AuCsSe (space group Cmcm, no. 63); r²SCAN; lattice parameter a: 7.244 angstrom; lattice constant b: 8.704 angstrom; lattice parameter c: 7.021 angstrom; ρ$_{calc}$: 6.134 g/cm3; mean distance to the closest neighbouring atom: 2.843 angstrom [lab value: a = 7.165, b = 8.625, c = 6.862 Å (diffraction, on the paper's own axes)]
AlBiO$_{3}$ (space group R3m, no. 160), +1% (0001) biaxial strain; PBEsol; lattice parameter a: 5.409 angstrom; lattice parameter c: 6.684 angstrom; ρ$_{calc}$: 8.353 g/cm3; mean distance to the closest neighbouring atom: 1.951 angstrom; shortest Bi–neighbor distance in the first coordination shell: 2.267 angstrom; largest Bi–ligand distance in the first coordination shell: 2.267 angstrom [lab value: unstrained AlBiO3 (perovskite, R3c): density = 8.201 g/cm³ (from unit-cell volume)]
TiVSi4 (space group F222); PBE; lattice parameter a: 4.692 angstrom; lattice constant b: 8.126 angstrom; lattice parameter c: 8.461 angstrom; ρ$_{calc}$: 4.348 g/cm3; mean distance to the closest neighbouring atom: 2.502 angstrom
Ga$_{9}$Gd$_{2}$Ru$_{5}$ (space group I4/mmm, no. 139); PBE+U; lattice parameter a: 6.198 angstrom; lattice parameter c: 13.59 angstrom
LiHN2O6 (space group R32); PBE+D3(BJ); lattice parameter a: 4.525 angstrom; lattice parameter c: 15.96 angstrom; ρ$_{calc}$: 2.322 g/cm3; mean distance to the closest neighbouring atom: 1.443 angstrom
NbNi$_{2}$Sc (space group Pm, no. 6), uniaxial strain ε = -1.2% along [100]; PBEsol; lattice parameter a: 2.954 angstrom; lattice constant b: 4.124 angstrom; lattice parameter c: 5.035 angstrom; ρ$_{calc}$: 7.221 g/cm3; mean distance to the closest neighbouring atom: 2.593 angstrom; shortest Sc–neighbor distance in the first coordination shell: 2.601 angstrom
CN$_{2}$Zr$_{4}$ (space group I4/mmm, no. 139), uniaxial strain ε = +1% along [110]; PBEsol; lattice parameter a: 4.584 angstrom; lattice parameter c: 9.274 angstrom; ρ$_{calc}$: 6.901 g/cm3; mean distance to the closest neighbouring atom: 2.257 angstrom; shortest Zr–neighbor distance in the first coordination shell: 2.208 angstrom; largest Zr–ligand distance in the first coordination shell: 2.318 angstrom
NbO$_{4}$Y (space group P$\bar{4}$m2, no. 115), 6 GPa; PBEsol; lattice parameter a: 3.528 angstrom; lattice parameter c: 5.267 angstrom; ρ$_{calc}$: 6.226 g/cm3; mean distance to the closest neighbouring atom: 2.085 angstrom; shortest O–neighbor distance in the first coordination shell: 2.013 angstrom; largest O–ligand distance in the first coordination shell: 2.530 angstrom [lab value: NbO4Y (C2/c) at ambient pressure: density = 5.52 g/cm³]